compound & space group & case & functional & remark & result & observed \\
\hline
B2 MgAu & Pm-3m & at 10 GPa & PET-MAD-S 1.6 (machine-learned potential) & - & volume per atom 15.9 Å^3/atom & MgAu (Pm-3m) at ambient pressure: volume 17.31 Å³/atom (diffraction) \\
AgIn4 & #187 & - & DFT-r2SCAN & doubtful: it includes the strain energy of another functional's geometry & E_f 0.02 eV/atom & - \\
La4Y2O9 & #12 & - & DFT-PBE & - & shortest bond length from La to its first coordination sphere 2.348 Å; longest center-to-vertex distance in the La coordination polyhedron 2.688 Å & - \\
Ti5Nb2C3N4 & #160 & - & DFT-r2SCAN & - & near-Fermi-level density of states (DOS, window half-width ≈ 0.4 eV) 0.328 states/eV per atom & - \\
TiSiO4 & #3 & - & DFT-r2SCAN & doubtful: it includes the strain energy of another functional's geometry & E_f -3.13 eV/atom & - \\
ZrTi2NiSi4 & Pm & +4.5% shear strain between [100] and [010] & DFT (LDA) & - & near-Fermi-level density of states (DOS, window half-width ≈ 0.2 eV) 0.591 states/eV per atom & - \\
SnGeTe2 & - & 2D sheet, strained +2% along both in-plane axes & DFT (LDA) & - & hole effective mass (harmonic mean over directions) 0.149 mₑ; E(ε) − E(0) 7.319 meV per atom; average in-plane stress (tensile positive) 1.192 N/m & - \\
Pt2SSe3 & #12 & - & PBE+D3(BJ) & - & E_f -0.39 eV/atom & - \\
delta′-Ti2N & #141 & +0.75% isotropic strain within the (001) plane & PET-OMat-S (machine-learned potential) & - & E(ε) − E(0) 2.039 meV per atom; mean biaxial stress (tension positive) 3.341 GPa & - \\
LaYScAlO6 & R3 & +2.4% biaxial strain in the (10-10) plane & DFT-r2SCAN & doubtful & hole effective mass (harmonic mean over directions) 1.773 mₑ & - \\
marcasite-type RuSb2 & - & -2.4% isotropic strain within the (001) plane & PET-MAD-S 1.6+D3(BJ) (machine-learned potential) & - & wavenumber of the lowest-lying optical phonon at the Brillouin zone centre (negative if imaginary) 96.30 cm-1 & - \\
Mo4SeTe7 & #6 & - & rev-vdW-DF2 & - & volume per atom 24.8 Å^3/atom & - \\
Ru3Co & #166 & with the lattice vectors of Ru3Rh & DFT-PBEsol & - & nearest-neighbor distance averaged over all atoms 2.646 Å; mean distance between the cobalt site and the 12 closest atoms 2.652 Å & - \\
BiSbSe3 & - & 2D sheet, strained +1.2% along both in-plane axes & DFT-r2SCAN & doubtful & hole effective mass (harmonic mean over directions) 0.988 mₑ & - \\
ZrTi2N3 & #12 & -1.2% isotropic strain within the (010) plane & DFT-r2SCAN & - & lattice constant a 13.35 Å; b-axis length 3.115 Å; length of lattice vector c 6.106 Å; volumetric mass density 6.158 g cm⁻³; nearest-neighbor distance averaged over all atoms 2.114 Å; shortest bond length from N to its first coordination sphere 2.098 Å & - \\
BN & #42 & uniaxially strained by +2.4% along [100] & rVV10 & - & conduction-band effective mass 0.49 mₑ & - \\
InAlSb2 & #156 & - & DFT-PBE & - & lattice constant a 4.531 Å; length of lattice vector c 7.467 Å; volumetric mass density 4.819 g cm⁻³; nearest-neighbor distance averaged over all atoms 2.744 Å; shortest bond length from Al to its first coordination sphere 2.703 Å; longest center-to-vertex distance in the Al coordination polyhedron 2.747 Å & - \\
ZrMo2NbN4 & #65 & with the lattice vectors of ZrTi2NbN4 & DFT-PBEsol & - & nearest-neighbor distance averaged over all atoms 2.158 Å; mean distance between the molybdenum site and the 6 closest atoms 2.175 Å & - \\
Ca2CrNiO6 & #123 & - & DFT-PBEsol & - & E_f -2.10 eV/atom & - \\
Co3Pt2Si10 & I4/mmm & -0.5% biaxial strain in the (100) plane & DFT-r2SCAN & - & volume per atom 13.7 Å^3/atom & - \\
V3Ni & #223 & - & DFT-PBE & - & near-Fermi-level density of states (DOS, window half-width ≈ 0.2 eV) 1.363 states/eV per atom & - \\
ZrPtSe4 & P-3m1 & -3% uniaxial strain along [11-20], other dimensions held & PBE+D3(BJ) & - & near-Fermi-level density of states (DOS, window half-width ≈ 0.2 eV) 0.185 states/eV per atom; E(ε) − E(0) 8.820 meV per atom; σ (uniaxial, tension positive) -4.248 GPa & - \\
zinc-blende InAs & F-43m & - & DFT-PBEsol & without LO-TO splitting & ω_max(Γ) 208 cm-1 & highest zone-centre phonon 217 cm⁻¹ (at room temperature, by Raman scattering) \\
VNCl & #65 & at 6 gigapascals & PBEsol+U & - & magnetization M 0.33 Bohr magnetons per atom & - \\
Co3ZnSi5 & #156 & - & DFT-PBE & - & near-Fermi-level density of states (DOS, window half-width ≈ 0.2 eV) 0.481 states/eV per atom & - \\
TaTe2 & #194 & - & rev-vdW-DF2 & - & near-Fermi-level density of states (DOS, window half-width ≈ 0.2 eV) 0.954 states/eV per atom & - \\
NbCoAl & #38 & - & DFT-r2SCAN & - & near-Fermi-level density of states (DOS, window half-width ≈ 0.4 eV) 0.864 states/eV per atom & - \\
Cu2PBr & P-6m2 & - & HSE03 & - & computed band gap 0.00 eV & - \\
zinc-blende AlN & - & - & DFT-PBE & - & mean high-frequency relative permittivity 4.621; orientationally averaged refractive index in the long-wavelength limit 2.150; optical birefringence (extraordinary minus ordinary) 0.000 & electronic permittivity 4.2 (zinc blende); AlN (P63mc): refractive index 2.1 (infrared) \\
TaNbP2 & Imm2 & -3% biaxial strain in the (010) plane, other dimensions held & DFT-r2SCAN & without LO-TO splitting & ω_max(Γ) 430 cm-1 & - \\
trirutile MgTa2O6 & - & at 16 gigapascals & DFT-PBEsol & - & wavenumber of the lowest-lying optical phonon at the Brillouin zone centre (negative if imaginary) 30.07 cm-1; mean high-frequency relative permittivity 5.175; orientationally averaged refractive index in the long-wavelength limit 2.275; optical birefringence (extraordinary minus ordinary) 0.113 & MgTa2O6 (P42/mnm) at ambient pressure: refractive index 2.07 (in the basal plane, direct focusing in a polarizing microscope) \\
zinc-blende InSb & F-43m & - & DFT-PBE & without LO-TO splitting & ω_max(Γ) 164 cm-1 & highest zone-centre phonon 180 cm⁻¹ (zinc blende, Raman spectroscopy) \\